LDA run on Al2NP (space group P3m1, #156), neutral Al_{i}, 36 atoms/cell (remark: doubtful) finished: net spin moment of the cell = 0.331 μB, largest spin moment on one atom = 0.009 μB
r²SCAN run on 4H-ZnS, Cl_{S} (site 2 of 2), 25% Cl-doped, under +2.4% (0001) epitaxial strain (remark: doubtful) finished: net spin moment of the cell = 0.225 μB, largest spin moment on one atom = 0.053 μB
rev-vdW-DF2 run on Ba3In2O6(101) (space group I4/mmm, #139), slab thickness = 4.1 Å finished: calculated band gap = 1.19 eV [experiment: bulk Ba3In2O6 (tetragonal, I4/mmm): band gap 2.8 eV (powder)]
HSE06@PBE run on K3Au3Sb2 (space group R-3m) finished: calculated band gap = 1.35 eV
HSE06 run on InSb, (110)-oriented slab, ca. 14 Å thick finished: ionization potential = 4.88 eV
PBEsol run on RuCoSi2 (space group P21) finished: lattice constant a = 4.560 Å, lattice constant b = 4.561 Å, lattice constant c = 4.567 Å
PBE run on MgZr3(111) (space group Pm-3m, #221), slab thickness = 7.7 Å finished: density of states within about 0.2 eV of the Fermi level = 1.635 states/eV per atom
HSE06@PBE run on GaAl2P2As(010) (space group Imm2, #44), slab thickness = 9.8 Å finished: ionization potential = 5.84 eV
HSE06@PBE run on CdZnSSe(010) (space group Pmc21, #26), slab thickness = 21.1 Å finished: calculated band gap = 2.14 eV [experiment: Cd0.5Zn0.5S0.5Se0.5 (wurtzite, P63mc): band gap 2.45 eV (film, 300 K, optical transmission)]
LDA run on TaWS3Se (space group P3m1, #156), neutral W_{Ta}, 24 atoms/cell (remark: doubtful) finished: density of states within about 0.4 eV of the Fermi level = 0.271 states/eV per atom
optB86b-vdW run on Zn2Sn2As3P (space group C2, #5) (remark: doubtful: it includes the strain energy of another functional's geometry) finished: energy of mixing from ZnSnAs2 and ZnSnP2 in the I-42d structure = 2.395 meV/atom
BLYP run on ZnSiN2 (space group R3m, #160), neutral Zn_{Si}, -1.2% biaxial strain in the (0001) plane of the ordered structure, 28-atom supercell, referenced to the pure elements (remark: doubtful: it includes the strain energy of another functional's geometry) finished: formation energy = 1.67 eV
PET-OMat-S (machine-learned potential) run on ordered Mg0.5Zn0.5Te(11-20) (space group P3m1, #156), slab thickness = 11.0 Å finished: surface energy = 0.22 J/m²
PBEsol run on AgP2 (space group P21/c), neutral H interstitial, 24-atom cell, from the pure elements finished: formation energy = 1.23 eV
LAK run on WTiC2 (space group R-3m, #166), neutral V_{Ti}, 28 atoms/cell finished: density of states within about 0.4 eV of the Fermi level = 0.264 states/eV per atom
LDA run on Cu (space group Fm-3m), (110) surface, 3.8 Å film finished: density of states within about 0.2 eV of the Fermi level = 0.366 states/eV per atom
PBE+D3 run on cadmium thiogallate (CdGa2S4), neutral V_{Cd}, 35 atoms/cell finished: net spin moment of the cell = 2 μB, largest spin moment on one atom = 0.372 μB
MACE-MPA-0+D3(BJ) (machine-learned potential) run on Nb2O5 (space group Pmmn, #59) finished: volume = 14.5 Å³ per atom [experiment: Nb2O5 (C2/c): volume 11.91 Å³/atom (diffraction)]
PBE run on MgZn3O4 (space group P3m1), Ag substituting for Mg, 1 in 4 finished: lattice constant a = 3.300 Å, lattice constant c = 10.68 Å, mean distance from the doped site to its 4 nearest neighbours = 2.219 Å, change in volume per atom = 1.927 %
MACE-MPA-0 (machine-learned potential) run on CaMgSnPBr3 (space group Pmmm, #47) finished: elastic Debye temperature = 231.1 K
PBE+D3(BJ) run on SnSSe (space group P3m1, #156), P_{Se} (site 2 of 3), site fraction 1/12 finished: substitution energy = 1.70 eV
r²SCAN run on In7PAs6 (space group R3, #146), neutral V_{As} (site 2 of 2), 28-atom cell, chemical potentials of the pure elements finished: formation energy = 3.00 eV
PBEsol run on ordered Hf0.75Zr0.25Se2 (space group P2/m, #10), 2D form, layer count 2 finished: ionization potential = 5.47 eV
PBE run on In3NAs2(100) (space group Imm2, #44), slab thickness = 8.1 Å finished: electron affinity = 4.25 eV